Calculated properties

AgPt5Si (space group P4/mmm, tetragonal) by PBEsol + spin-orbit coupling => plasma frequency ω_p 4.7 eV, rms electron speed at E_F 0.46 ×10⁶ m/s, density of states at the Fermi level for both spins 0.60 per eV per atom, electron-phonon coupling strength 0.28, transport EPC parameter 0.28, phonon energy ħω where cumulative λ_tr(ω) reaches λ_tr/2 11 meV
Pt2LaB (space group P6222, hexagonal) by PBEsol + spin-orbit coupling => plasma frequency along the a axis 2.2 eV, Drude plasma energy ħω_p in the c direction 3.0 eV
Ir2Nb5Ti (space group P-4m2, tetragonal) by r2SCAN => plasma frequency along the a axis 4.1 eV, Drude plasma energy ħω_p in the c direction 4.3 eV
Sn2CuSr (space group Cmcm, orthorhombic) by PBEsol + spin-orbit coupling => plasma frequency along the a axis 5.1 eV, Drude plasma frequency along b 2.4 eV, Drude plasma energy ħω_p in the c direction 5.1 eV
AgZr2 (space group I4/mmm, tetragonal) by r2SCAN => plasma frequency along the a axis 3.7 eV, Drude plasma energy ħω_p in the c direction 4.1 eV
Ru3Ta (space group I4/mmm, tetragonal) by PBEsol + spin-orbit coupling => plasma frequency along the a axis 6.3 eV, Drude plasma energy ħω_p in the c direction 5.0 eV
EuSi2 (space group I41/amd, tetragonal) by PBEsol => spin-resolved plasma frequency ω_p (each spin) 1.8 eV, density of states at the Fermi level per spin 0.25 per eV per atom, spin-resolved e–ph coupling parameter, either spin 0.22, transport e-ph coupling strength for each spin direction 0.23
Mo3B (space group Cmcm, orthorhombic) by r2SCAN => plasma frequency ω_p 4.4 eV, rms electron speed at E_F 0.39 ×10⁶ m/s, density of states at the Fermi level for both spins 0.63 per eV per atom, electron-phonon coupling strength 0.86, transport EPC parameter 0.85, phonon energy ħω where cumulative λ_tr(ω) reaches λ_tr/2 19 meV
IrLaP (space group I41md, tetragonal) by r2SCAN => plasma frequency ω_p 3.2 eV, rms electron speed at E_F 0.40 ×10⁶ m/s, density of states at the Fermi level for both spins 0.52 per eV per atom, electron-phonon coupling strength 0.81, transport EPC parameter 0.89, phonon energy ħω where cumulative λ_tr(ω) reaches λ_tr/2 11 meV [experiment: electron–phonon coupling constant 0.67 (by McMillan's formula, review quoting the group's 2014 measurements)]
Ag5Sr (space group P6/mmm, hexagonal) by r2SCAN => plasma frequency ω_p 6.5 eV, rms electron speed at E_F 0.99 ×10⁶ m/s, density of states at the Fermi level for both spins 0.36 per eV per atom, electron-phonon coupling strength 0.29, transport EPC parameter 0.28, phonon energy ħω where cumulative λ_tr(ω) reaches λ_tr/2 8.0 meV
L12 Rh3V by r2SCAN => plasma frequency ω_p 5.7 eV, rms electron speed at E_F 0.57 ×10⁶ m/s, logarithmic average phonon frequency ω_log 21 meV, ħω̄_2 22 meV, product λ⟨ω²⟩ of electron-phonon coupling strength and mean-square phonon energy 150 meV², phonon energy at which the cumulative electron-phonon coupling λ(ω) reaches half its total 22 meV
W2C (space group Pbcn, orthorhombic) by PBEsol + spin-orbit coupling => plasma frequency ω_p 4.3 eV, rms electron speed at E_F 0.41 ×10⁶ m/s, density of states at the Fermi level for both spins 0.53 per eV per atom, electron-phonon coupling strength 0.72, transport EPC parameter 0.72, phonon energy ħω where cumulative λ_tr(ω) reaches λ_tr/2 16 meV
Cd3Ho (space group Cmcm, orthorhombic) by r2SCAN => plasma frequency ω_p 4.8 eV, rms electron speed at E_F 0.69 ×10⁶ m/s, logarithmic average phonon frequency ω_log 9.0 meV, ħω̄_2 11 meV, product λ⟨ω²⟩ of electron-phonon coupling strength and mean-square phonon energy 39 meV², phonon energy at which the cumulative electron-phonon coupling λ(ω) reaches half its total 9.2 meV
LaAuAl3 (space group I4mm) by PBEsol + spin-orbit coupling => plasma frequency ω_p 4.0 eV, rms electron speed at E_F 0.71 ×10⁶ m/s, logarithmic average phonon frequency ω_log 15 meV, ħω̄_2 22 meV, product λ⟨ω²⟩ of electron-phonon coupling strength and mean-square phonon energy 99 meV², phonon energy at which the cumulative electron-phonon coupling λ(ω) reaches half its total 13 meV
Zn2Pd7Ca3 (space group R-3m, rhombohedral) by r2SCAN => plasma frequency ω_p 3.4 eV, rms electron speed at E_F 0.50 ×10⁶ m/s, logarithmic average phonon frequency ω_log 12 meV, ħω̄_2 15 meV, product λ⟨ω²⟩ of electron-phonon coupling strength and mean-square phonon energy 39 meV², phonon energy at which the cumulative electron-phonon coupling λ(ω) reaches half its total 12 meV
NiWP2 (space group P63/mmc, hexagonal) by PBEsol + spin-orbit coupling => plasma frequency along the a axis 3.5 eV, Drude plasma energy ħω_p in the c direction 3.6 eV
Ag2Ba (space group P6/mmm, hexagonal) by r2SCAN => plasma frequency along the a axis 4.4 eV, Drude plasma energy ħω_p in the c direction 3.3 eV
Sc4TiN5 (space group I4/mmm) by r2SCAN => plasma frequency ω_p 3.6 eV, rms electron speed at E_F 0.59 ×10⁶ m/s, density of states at the Fermi level for both spins 0.15 per eV per atom, electron-phonon coupling strength 0.40, transport EPC parameter 0.55, phonon energy ħω where cumulative λ_tr(ω) reaches λ_tr/2 32 meV
MgAg2In (space group Fm-3m) by r2SCAN => plasma frequency ω_p 7.7 eV, rms electron speed at E_F 1.45 ×10⁶ m/s, density of states at the Fermi level for both spins 0.20 per eV per atom, electron-phonon coupling strength 0.31, transport EPC parameter 0.32, phonon energy ħω where cumulative λ_tr(ω) reaches λ_tr/2 7.2 meV
CaSi3 (space group I4/mmm, tetragonal) by r2SCAN => plasma frequency ω_p 4.6 eV, rms electron speed at E_F 0.73 ×10⁶ m/s, density of states at the Fermi level for both spins 0.28 per eV per atom, electron-phonon coupling strength 0.52, transport EPC parameter 0.55, phonon energy ħω where cumulative λ_tr(ω) reaches λ_tr/2 21 meV
La5Sb3Br (space group P63/mcm, hexagonal) by PBEsol + spin-orbit coupling => plasma frequency ω_p 2.3 eV, rms electron speed at E_F 0.33 ×10⁶ m/s, density of states at the Fermi level for both spins 0.55 per eV per atom, electron-phonon coupling strength 0.26, transport EPC parameter 0.29, phonon energy ħω where cumulative λ_tr(ω) reaches λ_tr/2 12 meV
NiZr3N (space group Cmcm, orthorhombic) by r2SCAN => plasma frequency along the a axis 3.7 eV, Drude plasma frequency along b 3.4 eV, Drude plasma energy ħω_p in the c direction 2.8 eV
LaPd6Si4 (space group P-6m2) by r2SCAN => plasma frequency ω_p 3.7 eV, rms electron speed at E_F 0.47 ×10⁶ m/s, density of states at the Fermi level for both spins 0.38 per eV per atom, electron-phonon coupling strength 0.37, transport EPC parameter 0.38, phonon energy ħω where cumulative λ_tr(ω) reaches λ_tr/2 15 meV
Sn2Rh2La (space group P4/nmm, tetragonal) by PBEsol + spin-orbit coupling => plasma frequency ω_p 3.8 eV, rms electron speed at E_F 0.42 ×10⁶ m/s, density of states at the Fermi level for both spins 0.69 per eV per atom, electron-phonon coupling strength 0.62, transport EPC parameter 0.65, phonon energy ħω where cumulative λ_tr(ω) reaches λ_tr/2 8.2 meV